First-principles data

With PBEsol, we obtain for the (110) facet of sinoite (Si2N2O) (slab thickness = 4.7 Å) a surface energy of 1.89 J/m^2. With LDA (VWN), we obtain for a (11-20)-oriented CoRh surface in R-3m (slab thickness = 7.9 Å) (remark: doubtful: it includes the strain energy of another functional's geometry) a surface energy of 2.77 J/m^2. Calculations on a (11-20)-oriented Al2PAs surface in P3m1 (slab thickness = 7.8 Å) with HSE06@PBE yield a calculated E_g^dir of 2.486 eV. Calculations on a neutral Sr vacancy (V_Sr) in TiSrLiH6 in F-43m (36-atom cell, chemical potentials of the pure elements) with PET-OMat-S+D3(BJ) (machine-learned potential) yield an E_form of 1.82 eV. With r²SCAN+D3(BJ), we obtain for a 2D form of SnO2 in P63mc (2-layer) (remark: doubtful) a hole effective mass (harmonic mean over directions) of 5.210 m_e. Calculations on a (100)-oriented MoTaC2 surface in Imm2 (slab thickness = 8.8 Å) with vdW-DF2 yield a work function Φ of 3.94 eV. Calculations on GaIn3P2Sb2 in Fmm2 with r2SCAN (remark: doubtful: it includes the strain energy of another functional's geometry) yield a mixing energy relative to In2PSb and Ga2PSb in the P-4m2 structure of 7.896 meV atom⁻¹. Calculations on Al at the Sn position (Al_Sn) in SnPdZr in F-43m (sublattice concentration 1/8) with r2SCAN yield an energy of substitution of 0.87 eV. Calculations on a (10-10)-oriented film of ZnO (≈11 Å thick, Zn → Ni substitution at the outermost Zn sites) with PBE yield a mean nearest-neighbour distance of 1.939 Å, a distance between the outermost atomic planes of 9.270 Å and a distance from a substituent to the closest unsubstituted atom of the slab of 1.825 Å. Calculations on a (001)-oriented NbGaO4 surface in C2/m (slab thickness = 12.6 Å) with r2SCAN yield an IP of 7.21 eV. Calculations on a (100)-oriented CuCo2 surface in I4/mmm (slab thickness = 6.4 Å) with r2SCAN (remark: doubtful: it includes the strain energy of another functional's geometry) yield a surface energy of 2.29 J/m^2. With r2SCAN, we obtain for Bi at the Ge position (Bi_Ge) in GeSb2Te4 in R-3m (sublattice concentration 1/4) an energy of substitution of -0.54 eV. With SevenNet-0 (machine-learned potential), we obtain for a neutral F interstitial defect (F_i) in NbTaLi2O6 in R3 (40-atom cell, chemical potentials of the pure elements) an E_form of 0.28 eV. With revPBE+D3(BJ), we obtain for SnGe3O8 in C222 an atomic volume of 11.6 Å^3/atom. Calculations on PtTe in R-3m (under +1% of biaxial strain in the (0001) plane) with rev-vdW-DF2 yield a length of lattice vector a of 4.026 Å and a unit-cell parameter c of 19.95 Å. In the lab, unstrained PtTe (ZrCl-type rhombohedral, R-3m) shows a = 3.961, c = 19.815 Å (200 K, hexagonal setting, single crystal x-ray diffraction). Calculations on cubic CdTe in F-43m with LDA yield an atomic volume of 33.1 Å^3/atom. In experiments on it, the volume is 34.01 Å³/atom (diffraction). Calculations on a (10-10)-oriented ZnMgSe2 surface in P63mc (slab thickness = 10.8 Å) with HSE06@PBE yield a calculated E_g^dir of 2.657 eV. Calculations on Hf at the Ti position (Hf_Ti) (site 2 of 2) in Ti3WC4 in R-3m (sublattice concentration 1/12) with r²SCAN+SOC yield an energy of substitution of 0.20 eV. Calculations on a (110)-oriented zinc-blende BAs surface (slab thickness = 10.2 Å) with PBE yield an electron affinity of 4.73 eV. With r2SCAN, we obtain for Al4PAs2Sb in P3m1 a calculated largest energy gap near the Fermi level of 0.920 eV and a calculated occupied-unoccupied gap of 0.920 eV. Calculations on Ga substituting for Si in MoNiSi in F-43m (12.5% Ga) with PBEsol yield a length of lattice vector a of 5.549 Å, a mean dopant–neighbour distance over the 4 closest atoms of 2.460 Å and an atomic volume change ΔΩ/Ω_0 of 0.513 %. With revPBE, we obtain for the (001) surface of Mo2C in Pbcn (7.8 Å film) an electronic density of states near the Fermi level (within about 0.2 eV) of 0.782 states/eV per atom. With r²SCAN+rVV10, we obtain for WSSe in P-3m1 (remark: doubtful: it includes the strain energy of another functional's geometry) an E_form of -0.77 eV per atom. With PBE, we obtain for CrB-type VB a length of lattice vector a of 3.045 Å, a lattice parameter b of 8.034 Å, a unit-cell parameter c of 2.966 Å, a density of 5.654 g cm⁻³, a mean nearest-neighbour distance of 2.011 Å and a shortest interatomic distance of 1.789 Å. Experiment gives VB (Cmcm) a = 3.1, b = 8.17, c = 2.98 Å (diffraction, on the paper's own axes) and a density of 5.6 g/cm³ (specific gravity). Calculations on a (100)-oriented monoclinic Ga2O3 surface (slab thickness = 17.9 Å) with MACE-MPA-0 (machine-learned potential) yield a surface energy of 0.44 J/m^2. With PBE, we obtain for a (0001)-oriented Hf3Sc surface in P63/mmc (slab thickness = 7.6 Å) an electronic density of states near the Fermi level (within about 0.2 eV) of 1.891 states/eV per atom. With PBEsol, we obtain for B2NAs in Cm an electronic density of states near the Fermi level (within about 0.2 eV) of 0.203 states/eV per atom and an average Fermi velocity of 5.134 10⁵ m/s. With PBEsol, we obtain for a sheet of MnBi2Te4 an electron affinity of 4.14 eV. Calculations on a (100)-oriented Sc5YN6 surface in C2/m (slab thickness = 14.6 Å) with LDA yield a work function Φ of 3.63 eV. Calculations on the (001) facet of open-framework Si (Si24) (d_slab = 12.8 Å, hydrogen termination) with AM05 yield an electron affinity of 3.78 eV. With PBE+D4, we obtain for Ga3InSe2S2 in P3m1 a calculated largest energy gap near the Fermi level of 0.886 eV and a calculated occupied-unoccupied gap of 0.886 eV. With PET-OMat-S (machine-learned potential), we obtain for a neutral Sc vacancy (V_Sc) in B1 ScP (32-atom supercell, Sc-rich conditions) an E_form of 6.10 eV.